Calculated properties

CdZnSb3As (P4_1)
functional: hybrid DFT (HSE06)
calculated band gap: 1.14 eV

AgMg2InSe4 (Cm)
functional: hybrid DFT (HSE06)
calculated band gap: 1.16 eV

Na2O2 (disodium peroxide) (P-62m)
functional: hybrid DFT (HSE06)
calculated band gap: 3.95 eV

MgSnN2 (P-4m2)
functional: hybrid DFT (HSE06)
calculated band gap: 2.03 eV
experimental value: MgSnN2 (alloy, Fm-3m): band gap = 2.3 eV